PBE+U predicts that orthorhombic LiGd2Ge2Si [Pnnm] has a net magnetic moment μ of 2.5 μ_B/atom.
r2SCAN+D3(BJ) predicts that trigonal W4SSe7 [P3m1] has a ρ of 9.045 g/cm3, a mean nearest-neighbour distance of 2.510 Å, a length of lattice vector a of 3.282 Å, a c-axis lattice parameter of 25.98 Å and an average distance from the W site to its 6 nearest neighbors of 2.515 Å.
PBEsol gives tetragonal K2TaNbO6 [P4/mmm] a lowest zone-center optical phonon frequency (negative if imaginary) of -172.6 cm⁻¹, a relative permittivity εr (electronic contribution, averaged over directions) of 6.019 and a zero-frequency electronic refractive index (directional average) of 2.453. Experimentally, KTa0.5Nb0.5O3 (alloy) has a refractive index of 2.275 (film, at 488 nm).
PET-MAD-S 1.6 (machine-learned potential) gives cubic Mg2PdAl [F-43m] a GH of 33.69 GPa, a modulus of elasticity (Hill average) of 88.68 GPa, an elastic stiffness coefficient c11 of 95.07 GPa, an elastic stiffness coefficient c12 of 73.00 GPa, an elastic stiffness coefficient c44 of 67.98 GPa and a Poisson's ratio (Voigt–Reuss–Hill average) of 0.316.
PBEsol predicts that orthorhombic CuSbF4 [Cmmm] (at a pressure of 2 GPa) (remark: doubtful) has a lattice parameter b of 6.943 Å, a c-axis lattice parameter of 3.597 Å, a mean nearest-neighbour distance of 2.104 Å, a minimum distance from Cu to its nearest neighbors of 2.073 Å and a longest Cu bond length in the first coordination shell of 2.222 Å.
optB86b-vdW gives hexagonal Pd2AuNiGe2 [P-6m2] (at the lattice parameters of Pd2CoNiGe2) a density of states within about 0.2 eV of the Fermi energy of 0.403 states/eV per atom.
optB86b-vdW predicts that hexagonal Be (beryllium) [P63/mmc] (biaxial ε∥ = -0.8%, (0001) plane) (remark: without LO-TO splitting) has a top zone-centre optical mode of 692 cm⁻¹.
PET-OMat-S (machine-learned potential) predicts that tetragonal CaMgTa2N4 [I-4m2] (biaxial ε∥ = -1.5%, (001) plane) has an atomic volume of 11 Å³ per atom.
PBEsol predicts that rhombohedral ScGa2AlO6 [R3] (biaxial ε∥ = -2.25%, (0001) plane) has a total (electronic + ionic) dielectric constant of 14.
HSE06+D3(BJ) predicts that Sb2Te3 [R-3m] (remark: doubtful: the step to a band edge, which was taken from another method's bands, may not hold here) has a computed bandgap of 0.0 eV. Experimentally, it has a band gap of 0.3 eV (tetradymite, 298 K).
LAK gives orthorhombic HfTi2TaSi4 [Pmmm] a density of states within about 0.2 eV of the Fermi energy of 0.513 states/eV per atom.
WC predicts that L12 PdCu3 [Pm-3m] (biaxial ε∥ = -1%, (111) plane) has a computed bandgap of 0.0 eV. In the lab, unstrained PdCu3 (Fm-3m) shows a band gap of 0 eV (a metal, no gap).
PET-OMat-S (machine-learned potential) predicts that L10 PtZn [P4/mmm] (+2% biaxial strain in the (001) plane) has a ΔE vs. the undeformed cell of 5.906 meV atom⁻¹ and an average in-plane stress (tensile positive) of 3.133 GPa.
GFN1-xTB (tight binding) predicts that orthorhombic Ge3Si7 [Imm2] (at a pressure of 6 GPa) has an atomic volume of 21 Å³ per atom.
r2SCAN gives trigonal K2GeF6 (potassium germanium fluoride) [P-3m1] (uniaxial strain ε = -1.5% along [0001]) a computed Eg (direct) of 7.000 eV.
MACE-MPA-0 (machine-learned potential) predicts that tetragonal Hf3NbO8 [P-4m2] (remark: without LO-TO splitting) has a top zone-centre optical mode of 682 cm⁻¹.
WC predicts that orthorhombic Cu2MnSn [Cmcm] (biaxial ε∥ = -2.25%, (100) plane) has a net magnetic moment μ of 0.9 μ_B/atom. Experimentally, unstrained Cu2MnSn (L21, Fm-3m) has a saturation moment per atom of 1.03 μB (spontaneous magnetisation at 4.2 or 5 K).
PET-OMAD-S (machine-learned potential) gives rhombohedral Sn4S3Se [R-3m] an atomic volume of 24 Å³ per atom.
PBE predicts that monoclinic Ti3MoN2 [Pc] has an E_f of -1.1 eV atom⁻¹.
PBE predicts that trigonal Cu2OSe [P3m1] has a computed bandgap of 0.0 eV.
r2SCAN predicts that tetragonal FeO (iron monoxide) [P42/mmc] (at the lattice parameters of CuO) has a density of states within about 0.2 eV of the Fermi energy of 0.334 states/eV per atom, a mean Fermi speed of 2.467 10⁵ m/s, a near-EF spin polarization of -92.82 % and a maximum atom-resolved spin moment of 3.684 Bohr magnetons. Experiment gives FeO (Fm-3m) an ordered moment of 4.03 μB (for Fe, for the composition Fe₀.₉₉O, at 8 K, by neutron diffraction, on a powder).
MACE-MPA-0 (machine-learned potential) gives rhombohedral Li4CoAuIn2 [R3m] a compression modulus of 52 GPa.
PBEsol predicts that monoclinic BaCaSb4 [Pm] has an atomic volume of 31 Å³ per atom.
PBEsol gives orthorhombic HfZrV2O8 [C222] a maximum atom-resolved spin moment of 0.817 Bohr magnetons.